First-principles data

r²SCAN+rVV10 gives C6H20Br2N2O2 (#2) a theoretical E_gap of 5.47 eV.
HSE06 predicts that C6H6KLiO7 (#2) has a theoretical E_gap of 6.29 eV.
HSE06 gives BaPt2O4 (I41/a) a theoretical E_gap of 0.00 eV.
r²SCAN+rVV10 gives Tl2CdSnSe4 (I-42m) a theoretical E_gap of 0.92 eV. In the lab, it shows a band gap of 1.39 eV (optical).
HSE06 gives ordered ZrBr0.5Cl2.5 (#38) a theoretical E_gap of 1.10 eV.
r²SCAN predicts that KBa2Ga2F11 (#139) has a theoretical E_gap of 7.33 eV.
r²SCAN predicts that Pd5Cu4Au (#123) has a theoretical E_gap of 0.00 eV.
HSE06 gives MnCoAs2 (Pmc21) a theoretical E_gap of 0.00 eV.
HSE06 predicts that LaMnZr2N4 (Cmcm) has a theoretical E_gap of 0.00 eV.
r²SCAN predicts that Pu3BiH3 (Pm-3n) has a theoretical E_gap of 0.00 eV.
GW (G0W0 from r²SCAN) predicts that Er2O2(CN2) (#164) (remark: 4f levels left out) has a theoretical E_gap of 6.02 eV.
HSE06 gives Pa4PuO10 (#166) a theoretical E_gap of 0.00 eV.
HSE06 predicts that alpha-cristobalite SiO2 (#92) has a theoretical E_gap of 7.51 eV. Experimentally, SiO2 (phase not stated) has a band gap of 8.8 eV.
HSE06 predicts that O3-NaScO2 has a theoretical E_gap of 5.83 eV.
r²SCAN gives ScMn2Si2 (Pbcm) a theoretical E_gap of 0.00 eV.
HSE06 predicts that Sr(NH2)2 (P21/c) has a theoretical E_gap of 3.77 eV.
r²SCAN predicts that Rh2NbGa (#123) has a theoretical E_gap of 0.00 eV.
HSE06 gives MnAlCl5 (#15) a theoretical E_gap of 5.21 eV.
r²SCAN gives BaVS3 (#9) a theoretical E_gap of 0.73 eV.
r²SCAN+rVV10 gives Cs3Sc2As3 (#11) a theoretical E_gap of 0.70 eV.
HSE06 gives ordered Mg0.25Hg0.5Cd0.25Te (#121) a theoretical E_gap of 1.11 eV.
HSE06 gives Rb3RuH7 (#42) a theoretical E_gap of 3.98 eV.
HSE06 gives ordered KI0.25Br0.75 (#221) a theoretical E_gap of 5.40 eV.
HSE06 predicts that Sr4Sn4O11 (#6) has a theoretical E_gap of 0.63 eV.